Simulation summary

Sr2CaWO6 (Fm-3m) / TPSS / calculated smallest valence-to-conduction band gap at the same k-point: 3.005 eV; vs lab value: Sr2CaWO6 (double perovskite, P21/c): band gap = 3.51 eV (powder, optical gap quoted from earlier work)
MoSSe (P-3m1) / HSE / calculated smallest valence-to-conduction band gap at the same k-point: 2.117 eV
ordered Mg0.25Zn0.75O (No. 156), -2% uniaxial strain along [0001] / PBE0@PBE / calculated smallest valence-to-conduction band gap at the same k-point: 3.778 eV; vs lab value: Mg0.25Zn0.75O (alloy, P63mc): band gap = 3.83 eV (film, optical absorption)
MgCuP (No. 62) / revPBE (remark: doubtful: the gap is so narrow that the bands may be crossed or inverted) / calculated smallest valence-to-conduction band gap at the same k-point: 0.587 eV
MgSnTa2O8 (No. 38), -1% biaxial strain in the (010) plane / r²SCAN0 / calculated smallest valence-to-conduction band gap at the same k-point: 4.763 eV
Li4SrSe2I2 (No. 123), +2% uniaxial strain along [110], other dimensions held / HSEsol / calculated smallest valence-to-conduction band gap at the same k-point: 3.023 eV
CuBiSeCl2 (No. 63) / HSEsol / calculated smallest valence-to-conduction band gap at the same k-point: 1.646 eV; vs lab value: CuBiSeCl2 (Pnma): band gap = 1.33 eV (powder, 300 K, diffuse reflectance)
ordered Zr0.5Hf0.5O2 (No. 119), +3% biaxial strain in the (001) plane, other dimensions held / GW (G0W0@PBE) / calculated smallest valence-to-conduction band gap at the same k-point: 5.802 eV
hexagonal boron nitride / GW (G0W0@PBE) / calculated smallest valence-to-conduction band gap at the same k-point: 5.106 eV; vs lab value: BN (hexagonal (layered), P63/mmc): smallest direct gap = 6.42 eV (film, 300 K, photocurrent excitation spectroscopy)
Ba2SrPbHf4O12 (No. 139), -2.4% uniaxial strain along [100] / GGA-PBE / calculated smallest valence-to-conduction band gap at the same k-point: 3.697 eV
ordered W0.5Mo0.5S2 (No. 187) / PBE0@PBE / calculated smallest valence-to-conduction band gap at the same k-point: 2.926 eV; vs lab value: W0.5Mo0.5S2 (alloy, P63/mmc): smallest direct gap = 1.85 eV (photoluminescence)
GeSb2Se4, nanosheet / HSE / calculated smallest valence-to-conduction band gap at the same k-point: 0.614 eV
B2AsSb (No. 156) / PBE0 / calculated smallest valence-to-conduction band gap at the same k-point: 2.561 eV
MgH2 (Imma), started as C2/m / GW (G0W0@LDA) / calculated smallest valence-to-conduction band gap at the same k-point: 5.191 eV
layered lithium cobalt oxide (No. 166), +3% biaxial strain in the (0001) plane / HSE / calculated smallest valence-to-conduction band gap at the same k-point: 4.201 eV
BaCaZr2O6 (P4/mmm) / LDA / calculated smallest valence-to-conduction band gap at the same k-point: 3.418 eV
SrAl2HfO6 (No. 123), at 3 GPa / PBE0@PBE / calculated smallest valence-to-conduction band gap at the same k-point: 5.336 eV
Sn2OF2 (No. 12) / GW (G0W0@PBE) / calculated smallest valence-to-conduction band gap at the same k-point: 3.602 eV
SiO2 (silica) (No. 182) / PBEsol+D3(BJ) / calculated smallest valence-to-conduction band gap at the same k-point: 5.841 eV; vs lab value: SiO2 (P42/mnm): optical gap = 8.75 eV (single crystal, 290 K, optical absorption threshold)
B4N3As (No. 38) / LDA+SOC (remark: doubtful: the gap is so narrow that the bands may be crossed or inverted) / calculated smallest valence-to-conduction band gap at the same k-point: 0.244 eV
cubic perovskite CsCdF3 (Pm-3m), +3.6% shear strain between [001] and [110] / HSE06@PBE / calculated smallest valence-to-conduction band gap at the same k-point: 6.274 eV
NaI (Fm-3m), -4.5% uniaxial strain along [111], other dimensions held / GW (G0W0@LDA) / calculated smallest valence-to-conduction band gap at the same k-point: 5.579 eV; vs lab value: unstrained NaI (Fm-3m): band gap = 5.9 eV
AlN (F-43m), +2% biaxial strain in the (111) plane, other dimensions held / vdW-DF-C09 / calculated smallest valence-to-conduction band gap at the same k-point: 3.707 eV; vs lab value: AlN (F-43m): smallest direct gap = 5.93 eV (film, spectroscopic ellipsometry)
ScCu2InO4 (No. 164) / GW (G0W0@PBE) / calculated smallest valence-to-conduction band gap at the same k-point: 2.237 eV
LaCuOS (P4/nmm) / HSEsol / calculated smallest valence-to-conduction band gap at the same k-point: 2.802 eV; vs lab value: band gap = 3.1 eV (ZrCuSiAs type)
MgZnO2 (P3m1) / r²SCAN / calculated smallest valence-to-conduction band gap at the same k-point: 3.002 eV; vs lab value: MgZnO2 (alloy, P63mc): band gap = 4.5 eV (film)
InBPSb (No. 160) / GGA-PBE / calculated smallest valence-to-conduction band gap at the same k-point: 0.520 eV
ordered InCl0.5I0.5 (No. 38) / rev-vdW-DF2 / calculated smallest valence-to-conduction band gap at the same k-point: 1.259 eV
zinc-blende CdTe (F-43m) / GW (G0W0@PBE) / calculated smallest valence-to-conduction band gap at the same k-point: 1.268 eV; vs lab value: band gap = 1.47 eV (zinc blende, 298 K)
marcasite-type iron diselenide, +1.2% uniaxial strain along [010] / GW (G0W0@PBE) (remark: doubtful) / calculated smallest valence-to-conduction band gap at the same k-point: 0.792 eV
Sn2HfTiO6 (No. 38) / HSE / calculated smallest valence-to-conduction band gap at the same k-point: 3.019 eV
SnPtSe2S2, sheet, +3% biaxial strain in its plane / HSE06@PBE / calculated smallest valence-to-conduction band gap at the same k-point: 1.916 eV